First-principles data

Crystal	Symmetry	System	Theory	Modulus of rigidity [GPa]	Modulus of elasticity [GPa]	expt.
Zn₄NaSb₃	P6̄m2	-	DFT (r2SCAN)	13	34	-
SnHgAg₂S₄	Pmn2₁	-	r2SCAN+rVV10	12	34	-
Os₃ThNdSi₃	P4/nmm	-	DFT (r2SCAN)	71.2	180	-
TaLiOS	R3̄m	-	DFT (r2SCAN)	82.1	202	-
CuMnGe	F4̄3m	-	DFT (r2SCAN)	34.4	92.1	-
CsOsF6	F-43m	-	DFT (r2SCAN)	1	3	-
Ir₃OsRu₄	Cmmm	-	DFT-PBE	229	559	-
rock-salt gadolinium monophosphide	-	-	DFT (r2SCAN)	61	148	-
NiScP	P6̄m2	-	DFT (r2SCAN)	70	181	-
MoZrGe	Pnma	-	DFT (r2SCAN)	97	246	-
TlLiCl₂	Cmcm	-	DFT (r2SCAN)	7.9	21	-
Mg2Ni3Si	R-3m	-	DFT (r2SCAN)	83	208	-
monoclinic gallium sesquiselenide	-	-	r2SCAN+rVV10	25	61	Ga2Se3 (F-43m): Young's modulus 60.5 GPa (Berkovich nanoindentation)
SnCuLa	P6₃/mmc	-	DFT (r2SCAN)	43	108	-
diiridium trisulfide	Pbcn	no spin	DFT (r2SCAN)	107	269	-
Os₇Lu₃B₂	R3̄m	-	DFT-PBE	61.5	170	-
calcite-type chromium orthoborate	-	-	DFT-PBE	111	280	-
RhPdAg2Cd4	P4mm	-	r2SCAN+rVV10	24	68	-
TiMoAs2	Pmc21	-	DFT (r2SCAN)	86	215	-
YMgPd2	Fm-3m	-	DFT (r2SCAN)	25	68	-
Ga₂BeNi₃	P4/mmm	-	DFT (r2SCAN)	52	142	-
Re₄SrSi₂	Cmmm	no spin	DFT-PBE	90	219	-
VU₂N₄	I4/mmm	no spin	DFT (r2SCAN)	125	321	-
PbPd₂Lu₂	P4/mbm	-	DFT (r2SCAN)	31.2	84.4	-
HgB₂O₃F	P3̄	-	r2SCAN+rVV10	35	90	-
BeCs₂SiO₄	Cm	-	r2SCAN+rVV10	25	64	-
LiN3	C2/m	-	r2SCAN+rVV10	20	52	-
Ga₂Si₄O₁₁	P1̄	-	r2SCAN+rVV10	35	90	-
Be₂Rh₂Eu	I4/mmm	-	DFT (r2SCAN)	44.3	108	-
Pb3Ir2Te3	R-3	-	r2SCAN+rVV10	46	117	-
Cu₄Rb₄Br₈Cl₃	P4/mmm	no spin	r2SCAN+rVV10	15.7	41	-
Zn3Al2Se6	R3	-	DFT (r2SCAN)	26	66	-